First-principles data

We ran DFT-PBEsol on trigonal Sn3Ge8Pb [P3m1] and found that its atomic volume is 27.1 Å3/atom.
When tetragonal Cs2CaI4 [I4/mmm] is calculated with HSE06+BSE, the EB of the lowest-lying direct exciton is 0.786 eV and the n at 589 nm including e–h interaction is 1.986.
We ran GW (G0W0@HSE06) on orthorhombic Bi2WO6 [Aea2] and found that its theoretical min. direct gap is 3.748 eV.
We ran DFT (LDA) on monoclinic ordered Sn0.4Si0.6 [Cm] (remark: doubtful) and found that its DOS within ~0.2 eV of EF is 0.065 states/eV per atom.
When In2GaNSb2 [P3m1] is calculated with PET-OMat-S (machine-learned potential), the atomic volume is 26.9 Å3/atom.
We ran DFT (LDA) on Hf3TaO [Pm-3m] (+4.5% uniaxial strain along [110]) (remark: without LO-TO splitting) and found that its highest optical phonon frequency at Γ is 591 cm^-1.
We ran WC on trigonal Pd9AgAu2 [P-3m1] (remark: doubtful: it includes the strain energy of another functional's geometry) and found that its ΔH_mix relative to Pd3Ag (Pm-3m) and Pd3Au (Pm-3m) is -2.777 meV per atom.
When tetragonal AgTl4AlSe8 [P-42m] is calculated with optPBE-vdW (remark: without LO-TO splitting), the highest optical phonon frequency at Γ is 336 cm^-1.
We ran sX-LDA on tetragonal MgTi2Zr [P4mm] and found that its DOS within ~0.2 eV of EF is 0.653 states/eV per atom.
In experiments on unstrained ScCo2Sn (Fm-3m), the ordered moment is 0.55 μB (for Co, magnetization at 5 K). When ScCo2Sn [Fm-3m] (+3% biaxial strain in the (001) plane) is calculated with r2SCAN+rVV10, the DOS within ~0.2 eV of EF is 0.583 states/eV per atom, the mean Fermi velocity ⟨vF⟩ is 3.400 10⁵ m/s, the degree of spin polarisation around EF is -6.18 %, the largest local spin magnetic moment μ_spin is 0.958 Bohr magnetons, the strain-induced change in total energy is 20.47 meV per atom and the average in-plane stress (σxx + σyy)/2 (tensile > 0) is 7.046 GPa.
When hexagonal Mn3Si [P63/mmc] is calculated with DFT (LDA) (remark: not the ground state), the net spin moment is 1.07 μB per atom.
We ran DFT (LDA) on hexagonal BN [P-6m2] (-4.5% uniaxial strain along [1-100]) and found that its strain-induced change in total energy is 49.83 meV per atom and its uniaxial stress (+ tensile, − compressive) is -41.28 GPa.
When ZrCuIn [P63mc] is calculated with DFT-PBEsol, the ΔHf is -0.28 eV atom⁻¹.
When tetragonal CsRbCaI4 [I4mm] is calculated with DFT (r2SCAN), the electron effective mass is 0.62 m_e.
We ran PET-MAD-S 1.6 (machine-learned potential) on Cd5MgSSe5 [R3] and found that its bulk modulus K is 50 GPa.
When tetragonal YBiV2O8 [I-4m2] is calculated with DFT-PBEsol, the aggregate shear-wave velocity VS is 2.850 km s⁻¹ and the Debye temperature from elastic constants is 398.7 K.